r²SCAN run on 4H-Ag, uniaxial strain ε = -2% along [112̄0] finished: lattice constant a = 2.901 Å, lattice constant c = 9.598 Å, density = 10.41 g/cm³, mean distance to the nearest neighbour = 2.833 Å, shortest distance from Ag to its first shell of neighbours = 2.833 Å, longest distance from Ag to its first shell of neighbours = 2.921 Å; vs observed: unstrained Ag (Fm-3m): density 10.5 g/cm³ (pure); unstrained Ag (P63/mmc): a = 2.886, c = 10 Å (diffraction)